Computed values

Compound, Symmetry, System, Functional, Remark, Result, lab value
TiNi2Ga, P4/mmm, "neutral Ti vacancy, 32-atom cell, from the pure elements", HSE06 hybrid DFT, doubtful: it includes the strain energy of another functional's geometry, formation enthalpy 2.67 eV, -
LiVTiSe4, Cm, "(010) surface, 3.5 Å film", HSE06 hybrid DFT, -, EA 4.60 eV, -
Mg2VO3, Immm, "neutral V vacancy, 48-atom cell", r2SCAN meta-GGA, -, average nearest-neighbor outward relaxation at the defect site 0.109 angstrom; largest host-atom relaxation distance 0.168 angstrom, -
ScPd9Ag2, P4/mmm, "neutral V_Ag, 24-atom cell, chemical potentials of the pure elements", r2SCAN+SOC, doubtful: it includes the strain energy of another functional's geometry, formation enthalpy 1.49 eV, -
TaW3SSe7, P3m1, "neutral Ta_W (site 1 of 3), 36-atom cell, chemical potentials of the pure elements", rVV10, -, formation enthalpy -0.72 eV, -
Y3PdAl3Si2, -, "(10-10) film, ~12 Å thick, indexed on the ordered crystal's axes", HISS, -, E_vac − E_F 2.91 eV, -
Cu2CdGeSe2S2, Fmm2, -, r2SCAN meta-GGA, -, calculated E_gap 0.48 eV, -
orthorhombic AgCNS, Pnnm, "Sn_S, on 1 of 8 sublattice sites", DFT (PBEsol), -, substitution energy 1.97 eV, -
BaCu2GeSe4, P3_121, -, HSE06 hybrid DFT, -, calculated widest band gap in the vicinity of the Fermi level 1.629 eV; calculated energy gap between occupied and unoccupied states 1.629 eV, band gap = 1.88 eV (powder)
RhCo2Pt, P4/mmm, "neutral V_Pt, 32 atoms per supercell", DFT (PBEsol), -, average DOS within approximately ±0.4 eV of the Fermi level 1.402 states/eV per atom; spin polarization around the Fermi energy -30.59 %; total magnetic moment per cell 36.84 μ_B; maximum site-projected spin moment 1.877 μ_B, -
(10-10) MnCu4In surface, P6_3mc, slab thickness = 8.4 Å, HSE12, -, calculated E_gap 0.00 eV, -
Ti3VC2N2, P4/mmm, "neutral v_Ti (next to 4 C and 2 N), 32-atom cell, chemical potentials of the pure elements", BLYP, doubtful: it includes the strain energy of another functional's geometry, formation enthalpy 4.80 eV, -